{"compound": "Hg3SeS2", "space_group": "Cc", "system": "(101) surface", "method": "r²SCAN", "specific surface energy [J/m2]": 0.23}
{"compound": "CuHo₂KSe₄(131)", "space_group": "Cmcm, orthorhombic", "method": "r²SCAN", "specific surface energy [J/m2]": 0.55}
{"compound": "LaAl5", "space_group": "P6/mmm", "method": "r²SCAN", "current spin polarization (I_maj − I_min)/(I_maj + I_min) [%]": 0.00, "smallest unscreened plasma frequency for any polarisation direction [eV]": 5.67, "ωp (maximum over directions) [eV]": 6.28, "resistivity–mean free path product [10⁻¹⁶ Ω m²]": 11.3, "product of bulk resistivity and mean free path along the most favourable axis [10⁻¹⁶ Ω m²]": 9.9, "ρλ along the worst axis [10⁻¹⁶ Ω m²]": 12.1}
{"compound": "TiZrCa₂Ge₂O₁₀(102̄)", "space_group": "P1̄, triclinic", "method": "r²SCAN", "specific surface energy [J/m2]": 1.00}
{"compound": "SnInFe₁₄", "space_group": "P4/mmm, tetragonal", "method": "r²SCAN", "formation energy per atom [eV/atom]": 0.14}
{"compound": "Al2Ge2O7", "space_group": "C2/c", "observed": "volume 11.39 Å³/atom (diffraction)", "method": "HSE06", "volume [Å³/atom]": 11.5}
{"compound": "NiAs-type scandium monotelluride", "method": "the RPA on the volume (on r2SCAN's orbitals)", "V_RPA [Å³/atom]": 25.36}
{"compound": "In2Bi", "space_group": "P63/mmc", "system": "(10-12) surface", "method": "r2SCAN+rVV10", "specific surface energy [J/m2]": 0.48}
{"compound": "ScGaO3", "space_group": "C2/m", "method": "r2SCAN+rVV10", "bulk elastic modulus [GPa]": 163}
{"compound": "Ba₂In₂O₅ (barium indate)", "space_group": "P2₁/c, monoclinic", "observed": "Ba2In2O5 (Ima2): optical gap 2.94 eV (at an unstated temperature, by diffuse reflectance spectroscopy, on a polycrystal)", "method": "HSE06", "computed direct band gap [eV]": 3.50, "computed energy gap including spin-orbit interaction [eV]": 3.39}
{"compound": "Os₃Ca₂B₅", "space_group": "C2, monoclinic", "method": "r²SCAN", "shear modulus μ [GPa]": 68, "modulus of elasticity in tension [GPa]": 179}
{"compound": "K6HgS4", "space_group": "P63mc", "method": "r2SCAN+rVV10", "magnetization M [μ_B/atom]": 0.00}
{"compound": "Yb₃Al₅O₁₂ (YbAG)", "space_group": "Ia3̄d, cubic", "method": "r2SCAN (on a learned potential's structures, which DFT didn't relax again where its forces were small, with any size correction from that potential's own relaxations)", "diffusion barrier of interstitial copper along the most favourable path [eV]": 0.358}
{"compound": "Zr₂BTe", "space_group": "P6₃/mmc, hexagonal", "method": "r²SCAN", "formation energy per atom [eV/atom]": -0.94}
{"compound": "Sc₄BiTe₃", "space_group": "P6̄m2, hexagonal", "method": "r2SCAN+rVV10", "shear modulus μ [GPa]": 40, "modulus of elasticity in tension [GPa]": 99}
{"compound": "Li4Ba3As4", "space_group": "Immm", "method": "r2SCAN+rVV10", "D_calc [g/cm^3]": 4.66, "signed distance to the hull of all other phases (positive above) [meV per atom]": -7, "E_coh [eV/atom]": 3.44}
{"compound": "Np2IrZnGe2", "space_group": "Pmc21", "method": "r²SCAN", "D_calc [g/cm^3]": 11.89, "signed distance to the hull of all other phases (positive above) [meV per atom]": 17, "E_coh [eV/atom]": 4.82, "DOS at the Fermi level [per eV per atom]": 0.48}
{"compound": "Ag2Ga2TeSe3", "space_group": "C2", "method": "r2SCAN+rVV10", "formation energy per atom [eV/atom]": -0.45}
{"compound": "SrLaO₄", "space_group": "Cm, monoclinic", "method": "r2SCAN+rVV10", "bulk elastic modulus [GPa]": 72}
{"compound": "V₅SiC₂(112)", "space_group": "I4/mcm, tetragonal", "method": "r²SCAN", "specific surface energy [J/m2]": 3.01}
{"compound": "Fe₃Ba₃N₅(100)", "space_group": "P1̄, triclinic", "method": "r²SCAN", "specific surface energy [J/m2]": 0.49}
{"compound": "Hf₃GaN₂(0001)", "space_group": "P6₃/mmc, hexagonal", "method": "RPBE", "adsorption energy of intact N₂ (RPBE) [eV]": -2.60}
{"compound": "In₂CaSe₄", "space_group": "Fddd, orthorhombic", "method": "HSE06", "computed direct band gap [eV]": 2.46, "computed energy gap including spin-orbit interaction [eV]": 2.37}
{"compound": "RbCO₂N₄", "space_group": "C2/c, monoclinic", "method": "r2SCAN+rVV10", "shear modulus μ [GPa]": 9, "modulus of elasticity in tension [GPa]": 25}
{"compound": "La₈Te₂S₂I₅", "space_group": "P3̄m1, trigonal", "method": "r2SCAN+rVV10", "magnetization M [μ_B/atom]": 0.00}
{"compound": "Ce₂CN₄", "space_group": "P3̄m1, trigonal", "method": "r²SCAN", "D_calc [g/cm^3]": 5.47, "signed distance to the hull of all other phases (positive above) [meV per atom]": -78, "E_coh [eV/atom]": 6.20}
{"compound": "LaP₅ (lanthanum pentaphosphide)", "space_group": "P2₁/m, monoclinic", "method": "HSE06", "computed band gap [eV]": 0.62}
{"compound": "Ca₃Al₂O₆ (tricalcium aluminate)", "space_group": "R3, rhombohedral", "method": "r2SCAN+rVV10", "magnetization M [μ_B/atom]": 0.00}
{"compound": "Ir₂CrV(111)", "space_group": "P4/mmm, tetragonal", "method": "r²SCAN", "WF [eV]": 4.77}
{"compound": "TlLa₃(111)", "space_group": "Pm3̄m, cubic", "method": "r²SCAN", "remark": "on (111), next to La", "r2SCAN NH₃* dissociation barrier [eV]": 0.93, "r2SCAN E_act for surface dissociation of NH₃ (gas-phase initial state) [eV]": 0.19, "E_ads(dissociated NH₃, adjacent fragments, r2SCAN) [eV]": -1.59, "r2SCAN transition-state energy for NH₃ dissociation [eV]": 0.189}
{"compound": "Fe₄MnSiB₂(110)", "space_group": "I4/mcm, tetragonal", "method": "r²SCAN", "specific surface energy [J/m2]": 2.44}
{"compound": "BiIr2O6", "space_group": "P-31m", "method": "r²SCAN", "D_calc [g/cm^3]": 9.91, "signed distance to the hull of all other phases (positive above) [meV per atom]": 66, "E_coh [eV/atom]": 4.68}